Simulation summary

HSE06 hybrid DFT predicts that BaSc2HfO6 (space group P4/mmm) (on the lattice of BaAl2HfO6) has a calculated smallest direct gap of 2.936 eV.

PET-OMat-S (machine-learned potential) gives MgSnO3 (space group R3c) (-3% uniaxial strain along [0001], other dimensions held) (remark: without LO-TO splitting) a top optical phonon of 666 cm-1.

DFT-LDA gives ORb (space group Immm) a mean electron mass of 0.59 m_e.

GGA-PBE gives Ag3PdSn4 (space group P2/m) (remark: doubtful: it includes the strain energy of another functional's geometry) an energy of formation of -0.08 eV/atom.

SevenNet-0 (machine-learned potential) predicts that NaPb2O6I (space group Fm-3m) has an energy of formation of -0.96 eV/atom.

GGA-PBEsol gives CaCoNiP2 (space group I-4m2) (+3.6% uniaxial strain along [001], other dimensions held) a net moment of 0.17 μB/atom.

GGA-PBE gives AsBeLi (space group P4/nmm) (uniaxial strain ∥ [100]: -2%) a hole mass (harmonic mean over directions) of 0.285 m_e.

GGA-PBE gives cubic ClCsO4 (space group F-43m) (uniaxial strain ∥ [110]: +0.5%) (remark: without LO-TO splitting) a top optical phonon of 1014 cm-1.

GGA-PBEsol predicts that C2NbV (space group P-6m2) (-3% equibiaxial strain in (0001), other strain components zero) has a density of states within about 0.2 eV of the Fermi level of 0.502 states/eV per atom, a mean Fermi velocity of 4.107 10⁵ m/s, an energy relative to the unstrained cell of 43.48 meV/atom and a mean in-plane stress, positive in tension of -24.66 GPa.

DFT-LDA gives Fe2MnNi9 (space group Cmmm) (+1.6% equibiaxial strain in (001), other strain components zero) a net moment of 1.18 μB/atom.

PET-OMat-S (machine-learned potential) predicts that Nb3WO8 (space group Cmmm) has a volume of 12.4 Å³/atom.

GGA-PBE predicts that B7N4P3 (space group R3m) (-0.75% biaxial strain in the (0001) plane) has a calculated band gap of 0.00 eV.

GGA-PBE predicts that Hg2PbSSe2 (space group P-3m1) has a volume of 25.0 Å³/atom.

GGA-PBEsol gives ordered Cd0.5Zn0.5S (space group P-4m2) a bulk modulus of 70 GPa.

GGA-PBE predicts that Sc2Si3V3 (space group Amm2) has a net moment of 0.03 μB/atom.

HSEsol predicts that AlBP2 (space group R3m) has a calculated smallest direct gap of 2.305 eV.

PBE+D3(BJ) predicts that β-GaSe (space group P63/mmc) has an energy of formation of -0.56 eV/atom. Measurements on GaSe (phase not stated) find a formation enthalpy of -145 kJ/mol (single crystal, 298.15 K, combustion and synthesis calorimetry).

HSE06 hybrid DFT predicts that InGa5Sc2N8 (space group P-42m) has a calculated band gap of 3.25 eV.

HSE06@PBE gives a sheet of GaN an electron affinity of 2.65 eV.

revPBE predicts that CaO6SnSrTi (space group I-4) (remark: doubtful: it includes the strain energy of another functional's geometry) has an energy of formation of -2.53 eV/atom.

GGA-PBE predicts that ordered Al0.25Ga0.75P0.75As0.25 (space group Cm) has a calculated band gap of 1.37 eV.

GGA-PBEsol predicts that cubic aluminium fluoride ((111)-plane biaxial strain: +1.5%) has an energy relative to the unstrained cell of 2.830 meV/atom and a mean in-plane stress, positive in tension of 3.017 GPa.

GGA-PBE gives As5Cs3O9 (space group P31m) a volume of 24.1 Å³/atom. In experiments on it, the volume is 21.95 Å³/atom (diffraction).

GGA-PBE gives GaN2Y (space group P3m1) (remark: without LO-TO splitting) a top optical phonon of 606 cm-1.

GGA-PBEsol gives a nanosheet of SnO (tin monoxide) a lattice constant a of 3.782 Å, a mean distance to the nearest neighbour of 2.228 Å and a height between the outermost atoms of 2.355 Å.

GGA-PBE predicts that ordered Ba0.5Sr0.5Hf0.5Ti0.5O3 (space group Pmmm) has a calculated smallest direct gap of 2.403 eV.

PET-MAD-S 1.6 (machine-learned potential) gives ordered Zr0.5Hf0.5O2 (space group P-4m2) ((001)-plane biaxial strain: -1%) a lowest optical phonon at the zone centre (negative if imaginary) of 83.98 cm⁻¹.

GGA-PBEsol gives AsGa3Sb2 (space group I-4m2) (in the In3AsSb2 lattice) a lowest optical phonon at the zone centre (negative if imaginary) of 56.68 cm⁻¹.

SevenNet-l3i5 (machine-learned potential) gives LuO7ScTi2 (space group C2/m) a shear modulus (Hill average) of 44.22 GPa, a Young's modulus (Hill average) of 119.3 GPa, a highest zone-centre vibration of the computed cell of 856.8 cm⁻¹, an energy relative to the C2 order of -1.140 meV/atom, a Poisson's ratio (Hill average) of 0.348 and a longitudinal speed of sound in a polycrystal of 6.397 km/s.

GGA-PBE gives TiCrS2 (space group P-3m1) an energy of formation of -1.00 eV/atom.

MACE-MPA-0 (machine-learned potential) predicts that IrPtO4 (space group Cmmm) (+2% uniaxial strain along [100]) has a volume of 11.4 Å³/atom.

GGA-PBE predicts that LiH (space group Fm-3m) (+2% uniaxial strain along [111]) has a static permittivity of 15.4. Experiment gives unstrained LiH (Fm-3m) a static permittivity of 13.2 (298 K, lithium-6 isotope).